{"compound": "rhombohedral Li2Ni3RuO8", "space_group": "R-3", "method": "r2SCAN meta-GGA", "ρ_calc [g/cm³]": 5.04, "signed distance to the hull of all other phases (positive above) [meV atom⁻¹]": 9, "cohesive energy [eV/atom]": 4.66}
{"compound": "tetragonal CsCuF4", "space_group": "I4/mcm", "method": "r2SCAN meta-GGA", "calculated minimum direct energy gap [eV]": 1.12}
{"compound": "orthorhombic U5Si2B4", "space_group": "Immm", "method": "r2SCAN meta-GGA", "ρ_calc [g/cm³]": 13.33, "cohesive energy [eV/atom]": 5.95, "DOS at E_F [per eV per atom]": 1.146}
{"compound": "orthorhombic V3CAs", "space_group": "Pnma", "lab value": "V3CAs (Cmcm): volume = 12.21 Å³/atom (diffraction)", "method": "DFT-LDA", "cell volume per atom [Å³/atom]": 11.4}
{"compound": "orthorhombic Cr2MnSi6", "space_group": "Fmmm", "method": "r2SCAN meta-GGA", "ΔH_f [eV/atom]": -0.22}
{"compound": "orthorhombic NaLiAuBi", "space_group": "Pmmn", "method": "r2SCAN+rVV10", "ρ_calc [g/cm³]": 7.74, "signed distance to the hull of all other phases (positive above) [meV atom⁻¹]": 35, "cohesive energy [eV/atom]": 2.69}
{"compound": "orthorhombic VPdBe", "space_group": "Pnma", "method": "r2SCAN meta-GGA", "modulus of rigidity [GPa]": 66, "E-modulus [GPa]": 176}
{"compound": "Rb2TiF6", "space_group": "P-3m1", "method": "r2SCAN meta-GGA", "cell volume per atom [Å³/atom]": 16.0}